formula & space group & system & measured & functional & remark & result \\
\hline
tetragonal IrMn & P4/mmm & -1.5% uniaxial strain along [110] & - & GGA-PBEsol & doubtful & largest atomic spin magnetic moment 1.048 μ_B \\
orthorhombic VWTi2O8 & Pmmm & on the lattice of HfWTi2O8 & - & GGA-PBEsol & doubtful: differences from other cells or methods may come from unequal k-meshes, smearings or other settings & largest atomic spin magnetic moment 1.085 μ_B \\
Li2VCrO4 & C2/m & +3% uniaxial strain along [001] & - & r²SCAN & - & largest atomic spin magnetic moment 2.788 μ_B \\
tetragonal Hf4MnPb2 & I4/mcm & - & - & GGA-PBE & - & largest atomic spin magnetic moment 0.060 μ_B \\
monoclinic MoCrSi2 & P2_1 & -1.6% biaxial strain in the (001) plane & - & GGA-PBEsol & doubtful & largest atomic spin magnetic moment 0.001 μ_B \\
CdVO3 & Cmmm & - & - & LDA+U & - & largest atomic spin magnetic moment 0.804 μ_B; energy relative to the Cmcm phase 299.1 meV/atom \\
monoclinic Mn3OF5 & C2/m & - & - & r²SCAN & - & largest atomic spin magnetic moment 4.640 μ_B \\
monoclinic Li7Mn4CoO12 & C2 & -1% biaxial strain in the (001) plane & - & GGA-PBEsol & not the ground state & largest atomic spin magnetic moment 3.393 μ_B; energy difference ΔE with respect to the unstrained lattice 1.912 meV/atom; average in-plane stress (tensile positive) -3.239 GPa \\
monoclinic La2NiSnO6 & P2_1/c & +1.5% biaxial strain in the (001) plane, other dimensions held & - & GGA-PBE & - & largest atomic spin magnetic moment 1.553 μ_B; energy difference ΔE with respect to the unstrained lattice 5.659 meV/atom; average in-plane stress (tensile positive) 4.407 GPa \\
tetragonal GdAgAl3 & I4mm & - & - & PW91 & - & largest atomic spin magnetic moment 6.970 μ_B \\
trigonal VMoSSe3 & P3m1 & - & - & r²SCAN & - & largest atomic spin magnetic moment 1.085 μ_B \\
cubic Fe3O4 & Fd-3m & at 8 GPa & Fe3O4 (Fd-3m) at ambient pressure: ordered moment 4 μB (powder, for Fe, 298 K, A (tetrahedral) site, room temperature uncertain) & GGA-PBEsol & - & largest atomic spin magnetic moment 3.408 μ_B \\
B2 HfCo & Pm-3m & - & - & PW91 & not the ground state; doubtful & largest atomic spin magnetic moment 0.536 μ_B \\
hexagonal RbFeCl3 & P6_3/mmc & -1% biaxial strain in the (0001) plane & unstrained RbFeCl3 (P63/mmc): ordered moment 2 μB (for Fe, 1.6 K, neutron powder diffraction) & r²SCAN & - & largest atomic spin magnetic moment 3.541 μ_B; energy difference ΔE with respect to the unstrained lattice 0.686 meV/atom; average in-plane stress (tensile positive) -0.470 GPa \\
cubic Co3O4 & - & at 4.5 GPa & Co3O4 (normal spinel, Fd-3m) at ambient pressure: ordered moment 3.02 μB (for Co) & HSE06 & - & largest atomic spin magnetic moment 2.640 μ_B \\
orthorhombic Sc2Fe3CrSi4 & Pma2 & - & - & GGA-PBE & - & largest atomic spin magnetic moment 1.750 μ_B \\
ilmenite-type NiTiO3 & - & - & ordered moment 2.3 μB (for Ni, neutron diffraction) & AM05 & - & largest atomic spin magnetic moment 1.499 μ_B \\
Sr2CdFeO4 & I4/mmm & - & - & BLYP & - & largest atomic spin magnetic moment 2.563 μ_B \\
cubic CaCr7O12 & Im-3 & - & - & PBE+U & - & largest atomic spin magnetic moment 3.060 μ_B \\
tetragonal In3MnF6 & P4/mnc & - & - & PBE+U & - & largest atomic spin magnetic moment 4.600 μ_B \\
tetragonal GdCo4As2 & P4_2/mnm & - & - & PBE+U & - & largest atomic spin magnetic moment 6.910 μ_B \\
orthorhombic MgFeO2 & Pmmm & -0.5% biaxial strain in the (001) plane & - & LDA & - & largest atomic spin magnetic moment 3.252 μ_B; energy difference ΔE with respect to the unstrained lattice 0.627 meV/atom; average in-plane stress (tensile positive) -1.859 GPa \\
BaFeV3O10 & P-1 & - & - & PBE+U & - & largest atomic spin magnetic moment 4.190 μ_B \\
cubic MgNiCr4O8 & F-43m & +1.2% biaxial strain in the (111) plane & - & LDA & - & largest atomic spin magnetic moment 2.666 μ_B \\